We ran r2SCAN on neutral Sb_Pb (next to 3 Sb) in AsK2Pb2Sb in P3m1 (24 atoms/cell) and found that its theoretical widest gap in the density of states around EF is 0.336 eV and its theoretical highest occupied to lowest unoccupied eigenvalue gap is 0.000 eV.

When Hf_Zr in a sheet of I2Se2Zr (16.7% Hf doping) is calculated with HSE06, the theoretical widest gap in the density of states around EF is 2.177 eV and the theoretical highest occupied to lowest unoccupied eigenvalue gap is 2.177 eV.

When Cr substituting for Ag in delafossite AgAlO2 in R-3m (14.3% Cr) is calculated with DD-r²SCANH, the theoretical widest gap in the density of states around EF is 1.762 eV, the theoretical highest occupied to lowest unoccupied eigenvalue gap is 1.762 eV, the total magnetic moment per cell is 5 μB and the maximum local spin moment is 3.535 μB. As measured, undoped AgAlO2 (3-layer polytype, R-3m) has a band gap of 3.2 eV (powder, diffuse reflectance).

We ran r2SCAN on a neutral Zn vacancy (next to 4 Se) in Hg2Zn3Se4Te in R3m (40-atom cell) and found that its theoretical widest gap in the density of states around EF is 0.472 eV and its theoretical highest occupied to lowest unoccupied eigenvalue gap is 0.000 eV.

When P_N in α-N2SZr2 (1-in-12 replacement) is calculated with r²SCAN+rVV10, the theoretical widest gap in the density of states around EF is 0.391 eV and the theoretical highest occupied to lowest unoccupied eigenvalue gap is 0.391 eV. Measurements on N2SZr2 (P63/mmc) find an optical gap of 2.9 eV (film, nanostructure, 99 nm, ellipsometry).

When a neutral Mg interstitial in Mg3ZnSn2O8 in Imm2 (28-atom cell) is calculated with HSE06, the theoretical widest gap in the density of states around EF is 1.632 eV and the theoretical highest occupied to lowest unoccupied eigenvalue gap is 1.632 eV.

We ran PBEsol on neutral Pb_In in a sheet of indium lead fluoride In2PbF4 (28 atoms/cell) (remark: doubtful) and found that its theoretical widest gap in the density of states around EF is 2.073 eV.

When Ti_Sn in ilmenite-type CaO3Sn (1-in-8 replacement) is calculated with HSE06, the theoretical widest gap in the density of states around EF is 4.927 eV and the theoretical highest occupied to lowest unoccupied eigenvalue gap is 4.927 eV. As measured, undoped CaO3Sn (R-3) has a band gap of 4.4 eV (powder, optical absorption).

When Y substituting for Sc (site 1 of 2) in Sc3InO6 in R-3 (1 in 12) is calculated with HSE06, the theoretical widest gap in the density of states around EF is 5.973 eV and the theoretical highest occupied to lowest unoccupied eigenvalue gap is 5.973 eV.

When Ir_Fe in lithium lanthanum iron oxide LiLa2FeO6 in R-3 (1-in-4 replacement) is calculated with rVV10 (remark: not the ground state), the theoretical widest gap in the density of states around EF is 0.254 eV and the theoretical highest occupied to lowest unoccupied eigenvalue gap is 0.000 eV.

When neutral V_Ag (site 2 of 2) in Ag2LiS4Sb in I-4 (32 atoms/cell) is calculated with r2SCAN, the theoretical widest gap in the density of states around EF is 1.348 eV and the theoretical highest occupied to lowest unoccupied eigenvalue gap is 0.000 eV.

We ran mBJ on Ga_Ni in magnesium nickel oxide Mg4NiO5 in C2/m (1-in-5 replacement) and found that its theoretical widest gap in the density of states around EF is 3.812 eV and its theoretical highest occupied to lowest unoccupied eigenvalue gap is 0.000 eV.